Calculated properties

GGA-PBEsol run on W3VN4 (Pm) finished: B0 = 281 GPa
r²SCAN run on intermetallic FeCo3Al2 (No. 123) finished: V/N = 11.4 Å3/atom
TASK run on Si2S3O (C2) finished: calculated band gap = 4.59 eV
GGA-PBEsol run on Ti3C2 (titanium carbide) (No. 166) finished: phonon resistivity ρph perpendicular to c at T = 300 K = 14.46 μΩ cm, phonon resistivity ρph parallel to c at T = 300 K = 27.59 μΩ cm, electron-phonon coupling constant λ = 0.178, electron MFP at 300 K = 10.35 nm
r²SCAN run on YCo2BSi (No. 107), at the lattice parameters of ScCo2BSi finished: average nearest-neighbor distance ⟨dNN⟩ = 2.216 Å, average distance from the Y site to its 16 nearest neighbors = 2.827 Å
HSE run on Sr2CdO3 (strontium cadmium oxide) (No. 139) finished: calculated smallest direct gap = 3.289 eV
BLYP+D3(BJ)+SOC run on SbAsN6 (No. 146) finished: wavenumber of the lowest-lying optical phonon at the Brillouin zone centre (negative if imaginary) = 119.6 cm-1
HISS run on InSbSeTe2 (No. 12), [010] axis strained by +3%, remaining dimensions unchanged finished: calculated smallest direct gap = 0.641 eV
GGA-PBEsol run on intermetallic RhCoAl2 (No. 225) finished: V/N = 12.3 Å3/atom
HSE run on Ti6InSn2 (P-62m) finished: formation energy from the elements = -0.18 eV atom⁻¹
r²SCAN run on CdBeZn2S4 (P3m1), +2.25% shear strain between [1-100] and [0001] finished: average nearest-neighbor distance ⟨dNN⟩ = 2.272 Å, distance from zinc to the closest atom in its first coordination shell = 2.306 Å, longest Zn–X distance (X = first-shell neighbor) = 2.334 Å
r²SCAN run on Sc2GeSi2 (No. 127) finished: V/N = 17.9 Å3/atom
PET-OMAD-S (machine-learned potential) run on AlRhPdZn (F-43m) finished: wavenumber of the lowest-lying optical phonon at the Brillouin zone centre (negative if imaginary) = 164.8 cm-1
PBEsol+DMFT run on Mn4STe3 (R3m), on the lattice of Zn4STe3 finished: highest long-lived on-site d-electron moment in the paramagnetic (PM) phase = 4.778 μ_B, maximum equal-time d-shell moment = 4.801 μ_B
DD-PBE0 run on CaBe5P4 (calcium beryllium phosphide) (No. 164) finished: calculated band gap = 1.00 eV
GGA-PBEsol run on Sr2RuAgN (strontium ruthenium silver nitride) (No. 123) finished: single-crystal elastic constant C33 = 335.7 GPa, single-crystal elastic constant C44 = 25.42 GPa, ħω_p (directional average) = 4.427 eV, Drude ħω_p (ab-plane component) = 2.426 eV, c-axis Drude plasma frequency = 6.857 eV, orientation-averaged ρλ product = 16.63 10⁻¹⁶ Ω m²
GGA-PBEsol run on MgSiPSb (No. 24) finished: effective mass of electrons = 0.21 mₑ
r²SCAN run on intermetallic W3Ta (No. 25) finished: bulk resistivity at room temperature = 42.6 μΩ cm
PET-OMat-S (machine-learned potential) run on Cu3SbS4 (No. 215), under uniaxial strain of +1.2% in the [111] direction finished: wavenumber of the lowest-lying optical phonon at the Brillouin zone centre (negative if imaginary) = 68.70 cm-1
r²SCAN run on ScInN (scandium indium nitride) (No. 166) finished: ρλ figure of merit for c-axis transport = 25.34 10⁻¹⁶ Ω m²
PBEsol+D3(BJ) run on CO2 (P42/mnm) (remark: without LO-TO splitting) finished: ω_max(Γ) = 2332 cm-1 [measured: CO2 (alpha-CO2 (cubic), Pa-3): highest zone-centre phonon 2344 cm⁻¹ (film, 65 K, infrared transmission spectroscopy)]
PET-OMAD-S (machine-learned potential) run on Na3In3SeS5 (No. 157), external pressure of 1.5 GPa finished: V/N = 20.8 Å3/atom
r²SCAN run on MgZnCdHgSe4 (I-4) finished: calculated band gap = 1.20 eV
HSE run on intermetallic TaNbNi (No. 46) finished: calculated band gap = 0.00 eV
HSE run on In5GaNP4As (No. 146) finished: V/N = 23.2 Å3/atom
GGA-PBEsol run on Ti8Pd (I4/mmm) finished: electronic DOS in a window of about ±0.2 eV centered on the Fermi energy = 1.728 states/eV per atom
MACE-MPA-0 (machine-learned potential) run on HfNi2Si2 (I4/mmm) finished: formation energy from the elements = -0.77 eV atom⁻¹
HSE run on intermetallic Ba2SrNa (No. 99) (remark: doubtful: it includes the strain energy of another functional's geometry) finished: formation energy from the elements = 0.01 eV atom⁻¹
HSE run on intermetallic TaAu (No. 63) finished: V/N = 17.4 Å3/atom
MACE-MPA-0 (machine-learned potential) run on ordered Sn0.6Si0.3Ge0.1 (No. 160), [11-20] axis strained by +1%, remaining dimensions unchanged finished: wavenumber of the lowest-lying optical phonon at the Brillouin zone centre (negative if imaginary) = 24.99 cm-1
r²SCAN run on CaZr2SO8 (No. 65) finished: directional harmonic mean hole mass ⟨1/mh*⟩⁻¹ = 2.925 mₑ
WC run on YSc2InN4 (yttrium scandium indium nitride) (No. 65), +1% equibiaxial strain in (001) finished: strain-induced change in total energy = 2.755 meV/atom, average of the two in-plane principal stresses (tension taken as positive) = 3.929 GPa